Benchmark for Ho2NiB4O10 (P21/c)

### Volume
| source | value | notes |
|---|---|---|
| r2SCAN+U | 8.9 Å³/atom | calculated |
| measured | 9.02 Å³/atom | diffraction |